Formula & Symmetry & Case & Functional & Remark & Result & experiment \\
\hline
tetragonal beta-Bi$_{2}$O$_{3}$ & - & - & HSE & - & computed direct gap E$_{g}$^dir 2.68 eV & band gap 2.58 eV (β, tetragonal) \\
Cs$_{4}$MgCd$_{5}$Te$_{8}$ & I222, No. 23 & - & HSE & - & computed direct gap E$_{g}$^dir 2.64 eV; computed energy gap including spin-orbit interaction 2.38 eV & - \\
Ni$_{3}$GaSb & P$\bar{6}$m2, No. 187 & (0001) facet, ISPIN = 1 & r²SCAN & - & WF 4.78 eV & - \\
MgAl$_{2}$Te$_{2}$S$_{2}$ & R$\bar{3}$m, No. 166 & - & HSE & - & computed direct gap E$_{g}$^dir 3.64 eV & - \\
Ba$_{12}$Zn$_{11}$Zr$_{2}$SnS$_{28}$ & Fmm2, No. 42 & - & HSEsol & - & computed direct gap E$_{g}$^dir 1.88 eV; volumetric mass density 4.55 g/cm3 & - \\
NaNb$_{9}$W$_{4}$Se$_{2}$ & P4/mmm, No. 123 & - & r²SCAN & - & modulus of elasticity in shear 39 GPa; Young's modulus (Y) 107 GPa & - \\
GdSc3S6 & P63/m & - & a learned potential, on slabs that it relaxed and DFT didn't & - & ⟨γ⟩_Wulff (MLIP-relaxed slabs, not DFT-relaxed) 0.89 J/m²; fractional contribution of the dominant facet family to the Wulff surface area, using MLFF-relaxed rather than DFT-relaxed slabs 46 %; flatness of the Wulff polyhedron based on surface slabs relaxed only with a machine-learned force field 1; Wulff shape elongation (MLIP-relaxed slabs, no DFT relaxation) 1.01; Wulff shape sphericity (MLIP-relaxed slabs, no DFT relaxation) 0.96 & - \\
Ca$_{2}$Al$_{6}$O$_{11}$ & P4$_{2}$/mnm, No. 136 & - & r²SCAN & - & volumetric mass density 3.92 g/cm3; energy above the convex hull of competing phases 27 meV atom⁻¹; E$_{coh}$ 6.29 eV atom⁻¹ & - \\
CaY2HfTe6 & C2/m & element: Te & r2SCAN+rVV10 & - & energy to create one tellurium vacancy on a crystal facet 3.64 eV & - \\
Ti$_{2}$SiC & P6$_{3}$/mmc, No. 194 & (10$\bar{1}$1) facet & r²SCAN & - & surface energy 2.26 J/m² & - \\
Hf4HgCd2TlN2(001) & C2/m & slab: large & RPBE & relaxed again to a volume 11% larger than its try's & ΔE_O (RPBE) 1.25 eV & - \\
Sr$_{2}$LaSb$_{3}$O$_{11}$ & Pn$\bar{3}$, No. 201 & - & r²SCAN & - & E$_{form}$ -2.27 eV atom⁻¹ & - \\
Lu$_{2}$AcS$_{4}$ & Cmcm, No. 63 & - & r²SCAN & - & E$_{form}$ -2.36 eV atom⁻¹ & - \\
Zr5Ag2Sb & I4/mcm & - & r2SCAN+rVV10 & - & volumetric mass density 7.63 g/cm3; energy above the convex hull of competing phases 127 meV atom⁻¹; E$_{coh}$ 5.11 eV atom⁻¹; DOS(E$_{F}$) 0.75 per eV per atom & - \\
CuAl & P2/m, No. 10 & - & r²SCAN & - & V/N 13.0 Å3/atom & CuAl (C2/m): volume 14.03 Å³/atom (diffraction) \\
Mg$_{3}$FeO$_{4}$ & Pm$\bar{3}$m, No. 221 & H in an interstitial position (H$_\text{i}$) & r²SCAN & - & single-atom hydrogen binding energy in the host -2.58 eV; ΔV$_{rel}$(H_i) 5.3 Å3; change in the cell's net magnetic moment due to a single hydrogen interstitial 1 μ_B & - \\